Task: estimate the DFT-r2SCAN result for beta-CuPd (remark: without LO-TO splitting).
Answer: highest optical phonon frequency at Γ 213 cm-1

Q: What does DFT-PBEsol give for cubic LiI (-1% uniaxial strain along [001]) (remark: without LO-TO splitting)?
A: The highest optical phonon frequency at Γ is 185 cm-1.
Measurements on LiI (Fm-3m) find a highest zone-centre phonon of 144 cm⁻¹ (film, far-infrared transmission).

Task: estimate the DFT-PBEsol result for hexagonal LiO [P63/mmc] (at 3 GPa) (remark: without LO-TO splitting).
Answer: highest optical phonon frequency at Γ 835 cm-1
When LiO (P63/mmc) at ambient pressure is measured, the highest zone-centre phonon is 788 cm⁻¹ (powder, Raman).

Task: estimate the DFT-PBEsol result for zinc-blende GaAs (remark: without LO-TO splitting).
Answer: highest optical phonon frequency at Γ 263 cm-1
Experiment gives GaAs (F-43m) a highest zone-centre phonon of 268.2 cm⁻¹ (far-infrared ellipsometry).

Task: estimate the DFT-r2SCAN result for rock-salt YSe [Fm3̄m] (remark: without LO-TO splitting).
Answer: highest optical phonon frequency at Γ 206 cm-1

Task: estimate the PET-MAD-S 1.6 (machine-learned potential) result for MgCdS₂ [R3m] (remark: without LO-TO splitting).
Answer: highest optical phonon frequency at Γ 344 cm-1

Task: estimate the DFT-PBEsol result for A15 IrNb₃ (remark: without LO-TO splitting).
Answer: highest optical phonon frequency at Γ 295 cm-1

Task: estimate the DFT-PBEsol result for hexagonal WC [P-6m2] (+1% biaxial strain in the (0001) plane) (remark: without LO-TO splitting).
Answer: highest optical phonon frequency at Γ 610 cm-1

Task: estimate the PET-OMat-S (machine-learned potential) result for AlVC2 [R-3m] (remark: without LO-TO splitting).
Answer: highest optical phonon frequency at Γ 769 cm-1

Q: What does DFT-PBEsol give for Pd3Cu3Sn2 [P-6m2] (remark: without LO-TO splitting)?
A: The highest optical phonon frequency at Γ is 222 cm-1.

Task: estimate the PET-OMat-S (machine-learned potential) result for Ti₂ZrHfN₄ [Cmmm] (remark: without LO-TO splitting).
Answer: highest optical phonon frequency at Γ 625 cm-1

Q: What does DFT-PBEsol give for AlScN₂ [P3m1] (+0.8% biaxial strain in the (0001) plane) (remark: without LO-TO splitting)?
A: The highest optical phonon frequency at Γ is 653 cm-1.

Q: What does GFN1-xTB (tight binding) give for 2H-SiC [P6₃mc] (-2.25% biaxial strain in the (10-10) plane, other dimensions held) (remark: without LO-TO splitting)?
A: The highest optical phonon frequency at Γ is 776 cm-1.
In experiments on unstrained SiC (3-layer polytype, F-43m), the highest zone-centre phonon is 795 cm⁻¹ (Raman).

Q: What does DFT-PBEsol give for HfTiCAs [P3m1] (remark: without LO-TO splitting)?
A: The highest optical phonon frequency at Γ is 591 cm-1.

Task: estimate the PET-OMAD-S (machine-learned potential) result for K3As [P63/mmc] (remark: without LO-TO splitting).
Answer: highest optical phonon frequency at Γ 137 cm-1

Task: estimate the PET-OMAD-S (machine-learned potential) result for B1 InSe (remark: without LO-TO splitting).
Answer: highest optical phonon frequency at Γ 100 cm-1
Experiment gives InSe (γ (3R), R3m) a highest zone-centre phonon of 225 cm⁻¹ (single crystal, A1 nonpolar mode, Raman scattering).

Task: estimate the DFT-PBE result for zinc-blende ZnO (remark: without LO-TO splitting).
Answer: highest optical phonon frequency at Γ 364 cm-1
In the lab, ZnO (P63mc) shows a highest zone-centre phonon of 552 cm⁻¹ (the silent B1 mode, at 10 K, by inelastic neutron scattering, on a single crystal).

Task: estimate the DFT-PBEsol result for rock-salt RbI [Fm3̄m] (at 1 GPa) (remark: without LO-TO splitting).
Answer: highest optical phonon frequency at Γ 88 cm-1
Experimentally, RbI (Fm-3m) has a highest zone-centre phonon of 76 cm⁻¹ (film, far-infrared transmission).

Task: estimate the PET-MAD-S 1.6 (machine-learned potential) result for SnBeS₂ [P3m1] (remark: without LO-TO splitting).
Answer: highest optical phonon frequency at Γ 616 cm-1

Q: What does MACE-MPA-0 (machine-learned potential) give for MoWCGe [P3m1] (remark: without LO-TO splitting)?
A: The highest optical phonon frequency at Γ is 457 cm-1.

Task: estimate the PET-OMAD-S (machine-learned potential) result for YZnPb [F-43m] (remark: without LO-TO splitting).
Answer: highest optical phonon frequency at Γ 172 cm-1

Q: What does DFT-PBEsol give for Cu₂BaSe₂ [I4/mmm] (remark: without LO-TO splitting)?
A: The highest optical phonon frequency at Γ is 184 cm-1.

Task: estimate the DFT-PBEsol result for TiHfN₂ [P6̄m2] (remark: without LO-TO splitting).
Answer: highest optical phonon frequency at Γ 688 cm-1

Q: What does SevenNet-l3i5 (machine-learned potential) give for ZnMgSe₂ [R3̄m] (remark: without LO-TO splitting)?
A: The highest optical phonon frequency at Γ is 232 cm-1.